Formula  Space group  Case  Functional  Remark  Result  expt.
AlAg  C2/m, no. 12  -1% biaxial strain in the (100) plane  GGA-PBE  -  DOS within ~0.2 eV of E_F 0.358 states/eV per atom; mean Fermi velocity ⟨v_F⟩ 9.370 10⁵ m/s; total energy per atom referenced to zero strain 0.877 meV per atom; mean in-plane stress (negative in compression) -0.903 GPa  -
ordered SnS0.25Se0.75  Pm, no. 6  -  SCAN  doubtful: it includes the strain energy of another functional's geometry  E_f -0.4 eV/atom  -
Ga4TeSe2S  P3m1, no. 156  -  PBE+D3(BJ)  -  volume 25 Å^3/atom  -
In2Ga3AlN6  P3m1  -  DFT-LDA  doubtful: it includes the strain energy of another functional's geometry  E_f -0.8 eV/atom  -
Mn2Fe2CoNi3  P4mm  -1.5% biaxial strain in the (001) plane  PET-OMat-S (machine-learned potential)  -  volume 11 Å^3/atom  -
VTaSe4  P-6m2, no. 187  -2% biaxial strain in the (0001) plane  r2SCAN meta-GGA  -  DOS within ~0.2 eV of E_F 0.418 states/eV per atom; spin polarisation near the Fermi level 2.13 %; maximum local spin moment 1.105 μ_B  -
PtMo3Te8  Pmm2, no. 25  -  rVV10  -  DOS within ~0.4 eV of E_F 0.395 states/eV per atom  -
TaSn2Se6  P-3m1, no. 164  +3% biaxial strain in the (0001) plane  optB88-vdW  -  DOS within ~0.2 eV of E_F 0.353 states/eV per atom; total energy per atom referenced to zero strain 17.26 meV per atom; mean in-plane stress (negative in compression) 3.240 GPa  -
Ag2PdSn  P3m1  on the lattice of Ag2CuSn  PBE+rVV10L  -  DOS within ~0.2 eV of E_F 0.308 states/eV per atom  -
Fe3Co3PtNi5  Pm, no. 6  -  PET-OMat-S (machine-learned potential)  -  volume 11 Å^3/atom  -
BaSrFe4Se6  Amm2, no. 38  spins ferromagnetic  r2SCAN meta-GGA  -  DOS within ~0.4 eV of E_F 0.375 states/eV per atom; spin polarisation near the Fermi level 0.72 %; maximum local spin moment 3.164 μ_B  -
ordered Mg0.25Zn0.75O  P3m1, no. 156  +2% biaxial strain in the (0001) plane, other dimensions held  GGA-PBEsol  -  calculated band gap 1.1 eV  Mg0.25Zn0.75O (alloy, wurtzite, P63mc): band gap = 3.8 eV (film, 300 K, optical absorption)
Sr2LaCo3O7  P2, no. 3  -  r2SCAN meta-GGA  -  magnetization M 0.6 μB/atom  -
AgCuSn2  Pmma, no. 51  -  RPBE  -  volume 22 Å^3/atom  -
Ag3Cu3Al2  Pm, no. 6  -  r2SCAN meta-GGA  -  DOS within ~0.2 eV of E_F 0.308 states/eV per atom  -
Pd6SiGe2  P3  +2.4% biaxial strain in the (0001) plane, other dimensions held  DFT-LDA  -  DOS within ~0.2 eV of E_F 0.253 states/eV per atom  -